| compound | symmetry | case | theory | remark | result | expt. |
|---|---|---|---|---|---|---|
| Sc2YN3 | I4/mmm | - | DFT-PBEsol | - | average volume per atom 12.3 Å^3/atom | - |
| Co3Al | Pm-3m | (111) surface, 6.1 Å film | MACE-MPA-0 (machine-learned potential) | - | surface energy σ 1.91 J/m² | - |
| NbSeSBr2 | P-1 | - | PET-OMat-S+D3(BJ) (machine-learned potential) | - | heat of formation -0.98 eV/atom | - |
| ordered Mg0.5Zn0.5O | Pmma | Zn-site Mn (Mn_Zn), 1 in 8 | PBE+D3(BJ) | - | net spin magnetization integrated over the cell 4.969 μB; highest spin moment of any atom 4.328 μB | - |
| FeCo5 | P-6m2 | (11-20) surface, 6.1 Å film | DFT-r2SCAN | - | workfunction 4.43 eV | - |
| ordered Hf0.25Zr0.75Se2 | P-3m1 | two-dimensional structure, 1 layer | PBE0@PBE | - | electron affinity 4.42 eV | - |
| Rb2KScH6(110) surface | Fm-3m | 9.7 Å film | DFT-PBEsol | doubtful: it includes the strain energy of another functional's geometry | surface energy σ 0.28 J/m² | - |
| 15R-zinc monosulfide | - | S-site Bi (Bi_S) (site 4 of 5), 1 in 20 | DFT-PBE | doubtful: the moment doesn't fit the electron count, so bands are partly filled on this k-mesh | net spin magnetization integrated over the cell 0.556 μB; highest spin moment of any atom 0.094 μB | - |
| BaSrMgWO6 | F-43m | - | DFT-PBE | - | average volume per atom 13.3 Å^3/atom | - |
| HfWO5 | Pm | neutral vacant O site (Va_O) (site 5 of 5), 28-atom cell | DFT-PBEsol | - | maximum change in position of a host atom 0.540 Å | - |
| Ag2AlGaSe4 | I-4 | - | HSE06@PBE | - | calculated max. energy gap near EF 1.690 eV; calculated ε(lowest unoccupied) − ε(highest occupied) 1.690 eV | - |
| 2H-tungsten(IV) sulfide | - | two-dimensional structure, 4 layers | DFT (LDA) | - | electron affinity 4.31 eV | WS2 (R3m): electron affinity 3.62 eV (film, 1 layer, inverse photoemission with UPS) |
| CSi3(11-20) surface | P3m1 | 5.1 Å film | DFT-PBE | - | D(E) averaged from about 0.2 eV below to about 0.2 eV above EF 0.477 states/eV per atom | - |
| GaAlO3(10-11) surface | R-3 | 12.2 Å film | DFT-PBE | - | valence band maximum below the vacuum level 7.05 eV | - |
| NiCuAl2 | P4/mmm | - | DFT-r2SCAN | - | D(E) averaged from about 0.4 eV below to about 0.4 eV above EF 0.229 states/eV per atom | - |
| H2CdO2 | P-3m1 | - | HSE06@PBE | - | calculated band-gap energy 3.31 eV | H2CdO2 (P-3m1): band gap 4.45 eV (nanostructure, 40 nm, optical absorption) |
| ordered NiGe0.5Si0.5(100) surface | P21 | 9.2 Å film | DFT-PBE | - | workfunction 4.58 eV | - |
| Nb3Ga2 | P4/mbm | - | DFT-PBE | - | D(E) averaged from about 0.4 eV below to about 0.4 eV above EF 0.424 states/eV per atom | - |
| PbGe3 | P-4m2 | - | PBE+rVV10L | - | D(E) averaged from about 0.4 eV below to about 0.4 eV above EF 0.165 states/eV per atom | - |
| CrI2Cl | - | two-dimensional structure | DFT-PBE | - | electron affinity 4.65 eV | - |
| Ti2Co2NiSi4 | P3m1 | - | SevenNet-l3i5 (machine-learned potential) | - | Voigt–Reuss–Hill shear modulus 32.65 GPa; modulus of elasticity (Hill average) 91.11 GPa; elastic modulus C11 199.2 GPa; elastic modulus C12 141.8 GPa; elastic modulus C13 124.3 GPa; elastic modulus C33 153.1 GPa | - |
| tetragonal tungsten silicide | I4/mmm | neutral O interstitial defect (O_i), under +1% of biaxial strain in the (001) plane, 27-atom cell, W-rich | DFT-r2SCAN | doubtful: it includes the strain energy of another functional's geometry | energy of formation 1.35 eV | - |
| Pt3Hg(111) surface | Pm-3m | 4.6 Å film | r²SCAN+rVV10 | - | calculated band-gap energy 0.00 eV | - |
| wurtzite copper monochloride(10-10) surface | P63mc | 6.4 Å film | DFT-PBE | doubtful: it includes the strain energy of another functional's geometry | surface energy σ -0.01 J/m² | - |